trigonal MnCdS$_2$ [P3m1] by LDA (remark: not the ground state) -> volume 22.3 Å³ per atom
GaAlPSb [R3m] by PET-OMat-S+D3(BJ) (machine-learned potential) -> formation energy -0.23 eV per atom
orthorhombic GaLiSe$_2$ [Ibam] by BLYP -> calculated smallest direct gap 2.166 eV; vs experiment: GaLiSe2 (Pna21): band gap = 3.66 eV (at 80 K, from the optical absorption edge, on a single crystal)
ScAlO3 [R32] by PBE -> electron effective mass 1.86 electron masses
monoclinic Ca$_2$Mg$_4$AsBi$_3$ [Cm], uniaxially strained by +2.4% along [001] by MACE-MPA-0 (machine-learned potential) -> volume 29.2 Å³ per atom
tetragonal Ti$_2$HfBa$_3$O$_9$ [P4/mmm] by r²SCAN (remark: doubtful: it includes the strain energy of another functional's geometry) -> formation energy -3.50 eV per atom
hexagonal Ag$_3$Ca$_3$PAs$_2$ [P$\bar{6}$] by MACE-MPA-0 (machine-learned potential) (remark: without LO-TO splitting) -> highest zone-center phonon 225 cm⁻¹
beta-MoSi2 [P6222] by PBEsol -> lattice constant a 4.574 Å, lattice constant c 6.566 Å, density 6.368 g/cm³, mean distance to the nearest neighbour 2.551 Å; vs experiment: a = 4.602, c = 6.57 Å (powder XRD), density = 6.29 g/cm³ (C40, hexagonal, X-ray)
orthorhombic MnPdCoFe [Pmmm] by revPBE -> magnetic moment 1.61 μB per atom
rutile-type CoF$_2$, -3.6% isotropic strain within the (001) plane by PBE -> volume 11.6 Å³ per atom; vs experiment: unstrained CoF2 (P42/mnm): volume = 11.69 Å³/atom (diffraction)
B2 AlSc [Pm$\bar{3}$m], -2.4% isotropic strain within the (001) plane by LDA -> density of states within about 0.2 eV of the Fermi level 0.403 states/eV per atom, mean Fermi velocity 4.184 10⁵ m/s, energy relative to the unstrained cell 3.982 meV/atom, mean in-plane stress, positive in tension -1.209 GPa
WMoO6 [P4cc], -0.5% biaxial strain in the (001) plane by PBEsol -> strain normal to the (001) plane 0.179 %
GeSi4C5 [R3m] by SevenNet-l3i5 (machine-learned potential) -> lowest optical phonon at the zone centre (negative if imaginary) 62.70 cm⁻¹
monoclinic SnSi$_2$ [Cm] by LDA -> volume 23.6 Å³ per atom
rhombohedral Ti$_3$HfC$_3$N [R3m], -0.5% isotropic strain within the (0001) plane by PBEsol -> density of states within about 0.2 eV of the Fermi level 0.179 states/eV per atom, energy relative to the unstrained cell 1.017 meV/atom, mean in-plane stress, positive in tension -3.029 GPa
orthorhombic ordered Cd$_{0.25}$Zn$_{0.75}$Se$_{0.75}$Te$_{0.25}$ [Pmm2], [010], [100] shear strain component = +1.8% by PBE0@PBE -> calculated smallest direct gap 2.308 eV
CsGaRe2O6 [P4/mmm], +3.38% shear strain between [100] and [001] by RPBE -> density of states within about 0.2 eV of the Fermi level 0.560 states/eV per atom, spin polarisation near the Fermi level -20.73 %, largest spin moment on one atom 0.132 μB
HfTi3O8 [Immm], +3.6% biaxial strain in the (001) plane by r²SCAN -> volume 11.6 Å³ per atom
trigonal ordered In$_{0.5}$Al$_{0.5}$N [P3m1], +0.5% isotropic strain within the (0001) plane by PBEsol -> electron effective mass 0.14 electron masses
trigonal ordered Mg$_{0.5}$Zn$_{0.5}$O [P3m1], -1.5% isotropic strain within the (0001) plane by PBE -> volume 12.1 Å³ per atom
tetragonal AgCs$_2$SbI$_6$ [P4/mmm], +1.2% isotropic strain within the (100) plane by WC (remark: doubtful) -> energy relative to the unstrained cell 1.497 meV/atom
CdGe2I6 [P-3m1] by rVV10 -> bulk modulus 20 GPa
ordered Sb$_2$Se$_{0.5}$Te$_{2.5}$, sheet, in-plane ε$_{xx}$ = ε$_{yy}$ = +1% by PBE -> ionization energy 5.03 eV
rhombohedral Al$_2$Cd$_4$AgIr [R3m], under an applied pressure of 10 GPa by PBEsol -> change in volume -10.14 %